Computed values

- tetragonal lanthanum indium carbide (LaInC) (P4/nmm, No. 129): DFT-HSE06 computed energy band gap 0.00 eV
- orthorhombic Ni-Bi compound Ni3Bi (Fmmm, No. 69): DFT-PBEsol computed energy band gap 0.00 eV
- BeIn2SiN4 (I-42m): sX-LDA computed energy band gap 2.11 eV
- orthorhombic niobium vanadium nitride (NbVN2) (Pmm2, No. 25), (3,3) superlattice: AM05 computed energy band gap 0.00 eV
- SrZnO2 (P3121), on the lattice of BaZnO2: DFT-HSE06 computed energy band gap 3.44 eV; vs measured: SrZnO2 (Pnma): band gap = 3.95 eV (nanostructure, optical absorption edge)
- monoclinic PtGeS2Se (C2/m, No. 12): DD-RSH-CAM computed energy band gap 1.87 eV
- HfS2 (C2/m): r2SCAN+D3(BJ) computed energy band gap 1.31 eV; vs measured: HfS2 (phase not stated): band gap = 1.96 eV (single crystal, 298 K, indirect, E perpendicular to c, optical transmission)
- Mg2Cd2HgTe5 (R3m), -3.6% biaxial strain in the (0001) plane: GW (G0W0 from r2SCAN) computed energy band gap 1.47 eV
- CaSnO3 (Cmcm): DFT-PBEsol computed energy band gap 2.52 eV; vs measured: CaSnO3 (perovskite, Pnma): optical gap = 4.44 eV
- Ta6AlGe (Pm-3): DFT-HSE06 computed energy band gap 0.00 eV
- triclinic Be2SnPbPAs3 (P1, No. 1): DFT-r2SCAN computed energy band gap 0.19 eV
- In2GeS (R-3m): HSE03 computed energy band gap 0.00 eV